First-principles data

Crystal	Space group	Case	Functional	Mean atomic volume [Å3/atom]	experiment
rutile-type ZrO2	P42/mnm	-	WC	12.8	ZrO2 (P21/c): volume 11.72 Å³/atom (diffraction)
trigonal InBNSb	P3m1	+1.2% biaxial strain in the (0001) plane	LDA	16.9	-
monoclinic Mo4SSe7	Cm	at 1 GPa	r2SCAN+rVV10	19.9	-
tetragonal Ba2AlTaSe6	P4/mmm	-	PBE	26.9	-
trigonal SnPBr	P3m1	at 0.5 GPa	rVV10	27.1	-
tetragonal InAlSb2	P-4m2	at 8 GPa	MACE-MPA-0+D3(BJ) (machine-learned potential)	28.2	-
AlSiGeTaO8	I-4m2	-	SevenNet-0 (machine-learned potential)	10.3	-
CaZnO2	Cmmm	-	PBEsol	15.0	-
rhombohedral CuScCr2Se6	R3	-	SevenNet-0 (machine-learned potential)	20.9	-
tetragonal NiAl2	I4/mmm	-	PBEsol	13.1	-
rhombohedral Na2VNO6	R32	-	PET-MAD-S 1.6 (machine-learned potential)	13.4	-
Cd2TiSiO6	Fm-3m	-	r2SCAN	10.1	-
Ag2In	R-3m	-	PBEsol	18.7	-
InLiH2F2	R3m	at 8 GPa	PBEsol	9.7	-
trigonal Ga2NP	P3m1	P3m1 order with 12% unlike pairs	PBE	16.1	-
rhombohedral Al4P3Sb	R3m	+2% uniaxial strain along [0001]	PET-MAD-S 1.6+D3(BJ) (machine-learned potential)	22.4	-
hexagonal Au6BSi2	P-62m	-	PBEsol	16.1	-
SnSiO4	P2	-	PBE	15.9	-
monoclinic magnesium zirconate	Cm	-	rigid-ion Morse (force field)	12.2	-
hcp Ag	P63/mmc	+2.4% biaxial strain in the (10-10) plane	SCC-DFTB (tight binding)	19.5	unstrained Ag (P63/mmc): volume 17.81 Å³/atom (diffraction)
orthorhombic InBN2	Pmm2	-	rev-vdW-DF2	12.5	-
AlScTa2O8	P2	+2% uniaxial strain along [001]	PBEsol	10.9	-
Hf3Al3C5	P63/mmc	-0.5% biaxial strain in the (0001) plane	PET-OMAD-S (machine-learned potential)	11.7	-
HT-clinoenstatite magnesium metasilicate	-	-	rigid-ion Morse (force field)	11.0	MgSiO3 (Pbca): volume 10.40 Å³/atom (diffraction)